DFT results

At the HSE06@PBE level, a 2D slab of ordered Sn0.25Ge0.75SSe shows a calculated energy band gap of 0.85 eV.
At the HSE06@PBE level, a 2D slab of Si4H (F substitution at the outermost H sites) shows a calculated energy band gap of 1.47 eV.
According to PBE+D3(BJ), diamond-cubic Ge (001) (Fd-3m, cubic) (H-terminated 21.3 Å slab) has a calculated energy band gap of 0.50 eV.
According to optB88-vdW, InGaAlP3 (010) (Imm2, orthorhombic) (8.0-Å-thick slab) has a calculated energy band gap of 1.31 eV.
According to HSE06@PBE, In2NCl (Pmn2_1, orthorhombic) has a calculated energy band gap of 1.83 eV.
At the DFT-PBEsol level, TaMoN2 (11-20) (P3m1, trigonal) (9.2-Å-thick slab) shows a calculated energy band gap of 0.00 eV.
At the DFT-PBEsol level, inverse perovskite Sc3InC shows a calculated energy band gap of 0.00 eV.
At the DFT (LDA) level, a thin (100)-oriented layer of InAl6 (t_film ≈ 14 Å, surface ∥ parent {221}_cubic, outermost Al → Ga) shows a calculated energy band gap of 0.00 eV.
According to DFT-PBE, Ta6Fe7 μ phase has a calculated energy band gap of 0.00 eV.
At the DFT (LDA) level, ordered In0.5Al0.5As (10-10) (P-3m1, trigonal) (13.3-Å-thick slab) shows a calculated energy band gap of 0.00 eV.
According to DFT-PBEsol, WTiS4 (Imma) has a calculated energy band gap of 0.00 eV.
At the HSE06@PBE level, KAgAlF5 (Pmmm) shows a calculated energy band gap of 5.27 eV.
At the HSE06@PBE level, a 2D slab of orthorhombic SnSe (Pnma, orthorhombic) (layer count 3) shows a calculated energy band gap of 1.20 eV. Experimentally, SnSe (alpha phase monolayer, staggered black-phosphorus type, Pnma) has a band gap of 2.12 eV (monolayer, film, 4.2 K, scanning tunneling spectroscopy).
According to DFT (LDA), InLiO (110) (P4/mmm, tetragonal) (4.1-Å-thick slab) has a calculated energy band gap of 0.00 eV.
According to HSEsol, ordered Cd0.5Hg0.5Te (100) (Pmn2_1, orthorhombic) (9.2-Å-thick slab) has a calculated energy band gap of 1.86 eV.
At the DFT-PBE level, the (100) surface of VCo2NiSi2 (Pmn21) (3.6 Å film) shows a calculated energy band gap of 0.00 eV.